Computed values

rock-salt cadmium telluride | DFT-PBE | density of states within about 0.2 eV of the Fermi energy: 0.439 states/eV per atom | average vF: 5.438 10⁵ m/s | relative energy vs. the wurtzite polymorph: 177.5 meV atom⁻¹
Al₂PtLi (Fm-3m) | DFT (LDA) | density of states within about 0.2 eV of the Fermi energy: 0.236 states/eV per atom | average vF: 10.04 10⁵ m/s
VNb2N3 (P-6m2), on the lattice of TaNb2N3 | DFT-PBE (remark: doubtful) | density of states within about 0.2 eV of the Fermi energy: 0.134 states/eV per atom
B2 cobalt aluminide (Pm-3m), -1.6% biaxial strain in the (001) plane | DFT-PBEsol | density of states within about 0.2 eV of the Fermi energy: 0.421 states/eV per atom | average vF: 3.276 10⁵ m/s | orientationally averaged unscreened plasma frequency: 4.110 eV | basal-plane Drude plasma energy ħω_p: 3.933 eV | free-carrier plasma energy in the c direction: 4.443 eV | product of resistivity and electron mean free path, averaged over directions: 15.10 10⁻¹⁶ Ω m²
CuSrP (P6₃/mmc) | DFT (LDA) | density of states within about 0.2 eV of the Fermi energy: 0.130 states/eV per atom
NaZnSb (sodium zinc antimonide) (P4/nmm), +2% biaxial strain in the (001) plane, other dimensions held | DFT (LDA) | density of states within about 0.2 eV of the Fermi energy: 0.106 states/eV per atom
L21 InCu₂Y | DFT-r2SCAN | density of states within about 0.2 eV of the Fermi energy: 0.313 states/eV per atom | average vF: 7.208 10⁵ m/s
NbTiC (P3m1) | vdW-DF-cx | density of states within about 0.2 eV of the Fermi energy: 0.943 states/eV per atom | average vF: 2.683 10⁵ m/s
hcp scandium (P6₃/mmc) | DFT-PBEsol | density of states within about 0.2 eV of the Fermi energy: 1.917 states/eV per atom | average vF: 2.452 10⁵ m/s | Hill shear modulus: 34.38 GPa | Young's modulus (Voigt–Reuss–Hill average): 86.01 GPa | elastic tensor component C11: 106.9 GPa | elastic tensor component C12: 39.09 GPa; vs experiment: shear modulus = 29.1 GPa (CRC handbook value), Young's modulus = 74.4 GPa (hexagonal), C11 = 99.3 GPa (295 K, measured values compiled by Hearmon), C12 = 39.7 GPa (single crystal)
Ir₂Ca (Fd-3m), on the lattice of SrIr2 | DFT-PBEsol | density of states within about 0.2 eV of the Fermi energy: 1.043 states/eV per atom
shandite-type Sn₂Ni₃S₂ (R-3m), +0.75% biaxial strain in the (0001) plane | DFT-r2SCAN | density of states within about 0.2 eV of the Fermi energy: 0.433 states/eV per atom | energy difference ΔE with respect to the unstrained lattice: 0.741 meV atom⁻¹ | mean in-plane stress σ∥ (positive = tensile): 0.965 GPa
AgMo (Pmma), on the lattice of MoIr | DFT-PBE | density of states within about 0.2 eV of the Fermi energy: 0.715 states/eV per atom | average vF: 4.473 10⁵ m/s
hexagonal niobium diboride | PBE+SOC | density of states within about 0.2 eV of the Fermi energy: 0.343 states/eV per atom | average vF: 8.172 10⁵ m/s
SnGe (F-43m), +0.8% biaxial strain in the (001) plane | DFT-PBEsol | density of states within about 0.2 eV of the Fermi energy: 0.050 states/eV per atom | Hill shear modulus: 30.34 GPa | Young's modulus (Voigt–Reuss–Hill average): 75.98 GPa | energy difference ΔE with respect to the unstrained lattice: 0.791 meV atom⁻¹ | mean in-plane stress σ∥ (positive = tensile): 0.565 GPa | Poisson's ratio (Voigt–Reuss–Hill average): 0.252
C15 ZrV2 (Fd-3m), on the lattice of ZrMo2 | DFT-r2SCAN | density of states within about 0.2 eV of the Fermi energy: 2.718 states/eV per atom | orientationally averaged unscreened plasma frequency: 3.363 eV | product of resistivity and electron mean free path, averaged over directions: 8.341 10⁻¹⁶ Ω m²
CuRuWTi (P4mm) | r2SCAN+SOC | density of states within about 0.2 eV of the Fermi energy: 0.406 states/eV per atom | average vF: 3.872 10⁵ m/s
Ba₂N (dibarium nitride) (R-3m) | DFT-PBE | density of states within about 0.2 eV of the Fermi energy: 0.652 states/eV per atom | average vF: 2.782 10⁵ m/s
CsCl-type InPd | DFT-r2SCAN | density of states within about 0.2 eV of the Fermi energy: 0.310 states/eV per atom | average vF: 11.50 10⁵ m/s
GaLiSb (P6₃/mmc) | DFT-r2SCAN | density of states within about 0.2 eV of the Fermi energy: 0.172 states/eV per atom
TaTiC (R3m) | DFT-PBE | density of states within about 0.2 eV of the Fermi energy: 0.684 states/eV per atom | average vF: 3.556 10⁵ m/s
W₂TaNb (P4/mmm) | DFT-PBE | density of states within about 0.2 eV of the Fermi energy: 0.687 states/eV per atom | average vF: 6.885 10⁵ m/s | Hill shear modulus: 79.65 GPa | Young's modulus (Voigt–Reuss–Hill average): 215.1 GPa | elastic tensor component C11: 340.7 GPa | elastic tensor component C12: 199.4 GPa
Nb₂CSn MAX phase | PBE+SOC | density of states within about 0.2 eV of the Fermi energy: 0.432 states/eV per atom
TiZrMoN₃ (I4mm), on the lattice of HfZrTiN3 | DFT-PBE | density of states within about 0.2 eV of the Fermi energy: 0.499 states/eV per atom
AlB2-type MgB2 (P6/mmm) | DFT-PBE | density of states within about 0.2 eV of the Fermi energy: 0.234 states/eV per atom | average vF: 8.386 10⁵ m/s